First-principles data

crystal  space group  system  measured  theory  remark  result
PbSi7C8  P3m1  -  -  GFN1-xTB (tight binding)  -  calculated E<sub>gap</sub> 1.35 eV
PbZn4SeTe4  R3m  -  -  MACE-MPA-0 (machine-learned potential)  -  cell volume per atom 31.4 A^3/atom
rhombohedral vanadium molybdenum nitride VMo<sub>2</sub>N<sub>3</sub>  R32  -  -  SevenNet-l3i5 (machine-learned potential)  -  heat of formation -0.60 eV per atom
tetragonal copper indium selenide CuIn<sub>5</sub>Se<sub>8</sub>  P-42m  -  CuIn5Se8 (P-42m): band gap 1.32 eV (film)  PBE0  -  calculated smallest valence-to-conduction band gap at the same k-point 1.761 eV
germanium-II  -  -  Ge (Fd-3m): volume 22.64 Å³/atom (298 K, diffraction)  r²SCAN  -  cell volume per atom 18.6 A^3/atom
HfRuN2  P4/mmm  -  -  PBEsol  doubtful  heat of formation -0.77 eV per atom
monoclinic Lu<sub>4</sub>Ag<sub>2</sub>LiCuS<sub>8</sub>  Cm  -0.75% (001) biaxial strain  -  PBEsol  -  cell volume per atom 20.2 A^3/atom
orthorhombic Co-Pd compound Co<sub>3</sub>Pd  Imm2  -3.6% (010) biaxial strain  -  PBEsol  -  longest Pd–X distance (X = first-shell neighbor) 2.568 Å; perpendicular strain ε<sub>⊥</sub> along the (010) normal 2.275 %
orthorhombic magnesium cadmium zinc selenide Mg<sub>6</sub>CdZnSe<sub>8</sub>  Cmmm  -  -  MACE-MPA-0 (machine-learned potential)  -  lowest zone-centre optic mode frequency (negative when imaginary) 41.46 cm^-1
trigonal NbW<sub>3</sub>S<sub>2</sub>Se<sub>6</sub>  P3m1  -  -  vdW-DF  doubtful: it includes the strain energy of another functional's geometry  heat of formation -0.66 eV per atom
monoclinic Hf<sub>3</sub>ZrCN<sub>3</sub>  Pm  uniaxial strain ∥ [100]: +2.4%  -  rev-vdW-DF2  -  density of states within about 0.2 eV of the Fermi energy 0.267 states/eV per atom
epsilon-Cu<sub>3</sub>Sn  Pmmn  uniaxial strain ∥ [001]: -3%  Cu3Sn (Pmmn): a = 4.32, b = 5.49, c = 4.74 Å (diffraction, on the paper's own axes); unstrained Cu3Sn (orthorhombic Cu3Ti type, Pmmn): density 8.9 g/cm³  PBEsol  -  lattice constant a 4.310 Å; unit-cell edge length b 5.516 Å; lattice parameter c 4.639 Å; density 9.314 g/cc; mean nearest-neighbour distance 2.597 Å; shortest bond length from Sn to its first coordination sphere 2.682 Å
monoclinic Ga<sub>2</sub>Al<sub>2</sub>SiO<sub>8</sub>  C2/m  -  -  PBEsol  -  static relative permittivity 10.1
tetragonal zinc lead oxide ZnPbO<sub>2</sub>  P4mm  -  -  rev-vdW-DF2  -  lattice constant a 4.009 Å; lattice parameter c 4.073 Å; density 7.726 g/cc; mean nearest-neighbour distance 2.118 Å
rhombohedral zirconium tin platinum selenide ZrSnPtSe<sub>6</sub>  R3  +0.8% (0001) biaxial strain  -  rev-vdW-DF2  -  energy relative to the unstrained structure 0.884 meV atom⁻¹; direction-averaged in-plane stress σ<sub>ip</sub> (positive for tension) 0.725 GPa
hexagonal MoPBr  P-6m2  -  -  LDA  -  density of states within about 0.2 eV of the Fermi energy 0.844 states/eV per atom
monoclinic NbTi<sub>3</sub>Si<sub>3</sub>Ge  Pm  -  -  r2SCAN+SOC  doubtful: it includes the strain energy of another functional's geometry  heat of formation -0.46 eV per atom
tetragonal potassium manganese chloride K<sub>3</sub>Mn<sub>2</sub>Cl<sub>7</sub>  I4/mmm  -  -  PET-OMat-S (machine-learned potential)  -  heat of formation -1.70 eV per atom
AgSbBr<sub>4</sub>  -  2D form  -  PW91  doubtful  hole effective mass (harmonic mean over directions) 1.033 m₀
monoclinic SnGe<sub>2</sub>O<sub>6</sub>  C2  -1% (010) biaxial strain  -  TPSS  doubtful  hole effective mass (harmonic mean over directions) 5.448 m₀
monoclinic W<sub>2</sub>Mo<sub>2</sub>S<sub>3</sub>Se<sub>5</sub>  Pm  -1.2% (001) biaxial strain  -  PBE+D3(BJ)  doubtful  conduction-band effective mass 0.58 m₀
wurtzite manganese monotelluride  P6<sub>3</sub>mc  pressure: 3 GPa  MnTe (hexagonal, P63/mmc) at ambient pressure: density 6 g/cm³ (298 K)  PBE  -  density 4.974 g/cc; mean nearest-neighbour distance 2.704 Å; minimum distance from Mn to any other atom 2.704 Å
rhombohedral lanthanum yttrium oxide La<sub>4</sub>Y<sub>2</sub>O<sub>9</sub>  R3  under biaxial strain of +1% in the (0001) plane, other dimensions fixed  -  MACE-MPA-0 (machine-learned potential)  -  lowest zone-centre optic mode frequency (negative when imaginary) 71.29 cm^-1
Ba2HfPbO6  P4/mmm  -1.2% uniaxial strain along [001]  -  r²SCAN  -  cell volume per atom 15.0 A^3/atom